DFT results

Task: estimate the DFT (PBE) result for rhombohedral MnS (R-3m, no. 166).
Answer: calculated energy gap 0.7 eV

Task: estimate the HSE06@PBE result for t-HfO₂ (-3.6% equibiaxial strain in (001), other strain components zero).
Answer: calculated direct gap E_g,dir 6.469 eV
Measurements on unstrained HfO2 (phase not stated) find a smallest direct gap of 5.9 eV.

Task: estimate the MACE-MPA-0 (machine-learned potential) result for orthorhombic ordered W₀.₅Mo₀.₅O₃ (Amm2, no. 38) (+1.12% [010]/[001] shear strain).
Answer: strain-induced change in total energy 0.156 meV per atom and tangential stress 0.297 GPa

Q: What does PET-OMAD-S (machine-learned potential) give for Ag3Cu3Al2 (Pm)?
A: The softest optical mode frequency at q = 0 (negative if unstable) is 67.56 cm⁻¹.

Q: What does DFT (PBE) give for tetragonal AlVSe₄ (I-4, no. 82) (biaxially strained by +1.2% in the (001) plane)?
A: The calculated direct gap E_g,dir is 0.791 eV.

Task: estimate the DFT (PBE) result for In2O3 (Pnma).
Answer: cell volume per atom 13 Å^3/atom
Experiment gives In2O3 (R-3c) a volume of 12.61 Å³/atom (diffraction).

Task: estimate the DFT (PBE) result for monoclinic GeSiN₂O (Cm, no. 8) (biaxially strained by +1.5% in the (001) plane).
Answer: average in-plane stress (σ_xx + σ_yy)/2 (tensile > 0) 4.233 GPa

Task: estimate the DFT (PBEsol) result for cubic S (Pm-3m, no. 221).
Answer: electronic density of states near the Fermi level (within about 0.2 eV) 0.443 states/eV per atom

Q: What does DFT (PBEsol) give for a sheet of PdNb2Te6 (+1.5% biaxial strain in its plane)?
A: The electronic density of states near the Fermi level (within about 0.2 eV) is 0.306 states/eV per atom, the strain-induced change in total energy is 3.234 meV per atom and the average in-plane stress σ_2D (+ tensile, − compressive) is 0.986 N/m.

Task: estimate the DFT (PBEsol) result for orthorhombic MoReS₂Te₂ (Imm2, no. 44) (+2.4% equibiaxial strain in (001), other strain components zero).
Answer: electronic density of states near the Fermi level (within about 0.4 eV) 0.447 states/eV per atom, strain-induced change in total energy 11.12 meV per atom and average in-plane stress (σ_xx + σ_yy)/2 (tensile > 0) 3.281 GPa

Task: estimate the DFT (PBEsol) result for rhombohedral TiSi₄C₅ (R3m, no. 160) (biaxially strained by -2% in the (0001) plane).
Answer: cell volume per atom 10 Å^3/atom

Q: What does SevenNet-l3i5 (machine-learned potential) give for hexagonal Zn₂PF (P-6m2, no. 187)?
A: The formation energy is -0.8 eV atom⁻¹.

Q: What does PBE+D3 give for trigonal MgZn₂Te₃ (P3m1, no. 156)?
A: The calculated energy gap is 1.4 eV.

Task: estimate the DFT (PBEsol) result for YNbO4 (P-1).
Answer: effective mass of electrons 1.62 m_e

Q: What does r2SCAN meta-GGA give for vacancy-ordered double perovskite Rb₂HfCl₆?
A: The formation energy is -2.3 eV atom⁻¹.

Task: estimate the DFT-LDA result for rutile VO₂ (-1% uniaxial strain parallel to [001]).
Answer: electronic density of states near the Fermi level (within about 0.2 eV) 0.716 states/eV per atom, spin polarization ratio near the Fermi energy 25.86 % and max. atomic spin moment m_s 0.583 μ_B

Q: What does DFT (PBE) give for trigonal Mg₄As₂O₉ (P-3, no. 147) (ordered, space group P-3, 25% unlike pairs)?
A: The cell volume per atom is 12 Å^3/atom.

Task: estimate the SevenNet-0 (machine-learned potential) result for monoclinic TaSi₅C₃Ge₃ (Cm, no. 8).
Answer: K_0 110 GPa

Task: estimate the DFT (PBE) result for orthorhombic ordered W₀.₂₅Mo₀.₇₅Te₂ (Imm2, no. 44) (remark: doubtful: it includes the strain energy of another functional's geometry).
Answer: formation energy -0.1 eV atom⁻¹

Q: What does GFN1-xTB (tight binding) give for hcp Cu (biaxially strained by +3% in the (11-20) plane)?
A: The strain-induced change in total energy is 7.618 meV per atom and the average in-plane stress (σ_xx + σ_yy)/2 (tensile > 0) is 2.970 GPa.

Task: estimate the r2SCAN meta-GGA result for trigonal ordered Cd₀.₅Zn₀.₅O (P3m1, no. 156) (biaxially strained by +4.5% in the (0001) plane).
Answer: lattice parameter along the a axis 3.548 angstrom, unit-cell parameter c 10.67 angstrom, D_calc 5.987 g/cm3, average nearest-neighbor distance 2.057 angstrom, shortest Zn–neighbor distance in the first coordination shell 1.962 angstrom and longest Zn–neighbour distance in the first coordination sphere 2.093 angstrom

Task: estimate the DFT (PBEsol) result for monoclinic ordered SbP₀.₅As₁.₅Ga (Pm, no. 6).
Answer: aggregate shear-wave velocity V_S 1.883 km s⁻¹ and θ_D from elastic constants 211.9 K

Task: estimate the PET-OMAD-S (machine-learned potential) result for orthorhombic PtNiSi₂ (Pmn2₁, no. 31) (+1.5% uniaxial strain parallel to [010]).
Answer: cell volume per atom 13 Å^3/atom

Task: estimate the DFT (PBE) result for eskolaite (Cr₂O₃).
Answer: calculated energy gap 1.6 eV
Experimentally, Cr2O3 (R-3c) has a band gap of 3.3 eV (mostly optical).

Q: What does PBE0@PBE give for orthorhombic TlTaS₃ (Pnma, no. 62)?
A: The calculated energy gap is 1.9 eV.
As measured, TlTaS3 (Pnma) has a band gap of 0.78 eV (chain structure of edge-sharing double octahedra, powder, optical measurement).

Task: estimate the SevenNet-l3i5 (machine-learned potential) result for InLiO (P4/mmm) (-0.75% biaxial strain in the (001) plane).
Answer: cell volume per atom 13 Å^3/atom

Task: estimate the HSE06 hybrid DFT result for monoclinic ZrSiC₂ (Cm, no. 8).
Answer: calculated direct gap E_g,dir 1.013 eV

Task: estimate the r2SCAN meta-GGA result for rhombohedral LiAgSbNbO₆ (R3, no. 146).
Answer: formation energy -1.9 eV atom⁻¹

Task: estimate the r²SCAN+D3(BJ) result for trigonal AuCuSn₂ (P3m1, no. 156) (uniaxial ε_[0001] = +2%, ε_⊥ = 0).
Answer: electronic density of states near the Fermi level (within about 0.4 eV) 0.324 states/eV per atom

Q: What does PBE+D3(BJ) give for MgLiSn (F-43m)?
A: The cell volume per atom is 22 Å^3/atom.

Task: estimate the r2SCAN meta-GGA result for TiAl (P4/nmm) (+1% uniaxial strain along [110]).
Answer: calculated energy gap 0.0 eV
In the lab, unstrained TiAl (phase not stated) shows a band gap of 0 eV (metallic, no gap).

Task: estimate the SevenNet-0 (machine-learned potential) result for orthorhombic Ga₃N₂P (Imm2, no. 44).
Answer: formation energy -0.2 eV atom⁻¹